Compound	Space group	Case	experiment	Theory	Result
cubic perovskite lead metastannate	-	uniaxially strained by -1% along [001]	unstrained PbSnO3 (Fd-3m): volume = 15.39 Å³/atom (diffraction)	PBEsol	cell volume per atom 13 A^3/atom
Sc4YN5	Immm	-	-	SevenNet-0 (machine-learned potential)	formation enthalpy -1.9 eV atom⁻¹
YSc5N6	P-3m1	-	-	PET-OMAD-S (machine-learned potential)	K0 195 GPa
rhombohedral YAlN2	R-3m, #166	-	-	PBEsol	electron effective mass m* 0.31 m_e
trigonal WMoN2	P-3m1, #164	uniaxially strained by +0.5% along [0001]	-	r2SCAN	N(E) within ~0.2 eV of EF 0.435 states/eV per atom; avg. Fermi velocity vF 7.501 10⁵ m/s
monoclinic Sn5Ge11	Pm, #6	+1.6% biaxial strain parallel to (001)	-	r2SCAN	maximum first-shell bond length around germanium 2.673 angstrom; lattice strain perpendicular to the (001) planes -0.550 %
trigonal Cr2MoN3	P-3m1, #164	-	-	PBEsol	magnetic moment 0.8 μB/atom
CdMgSSe	P3m1	-0.75% biaxial strain in the (0001) plane	-	PET-MAD-S 1.6 (machine-learned potential)	cell volume per atom 26 A^3/atom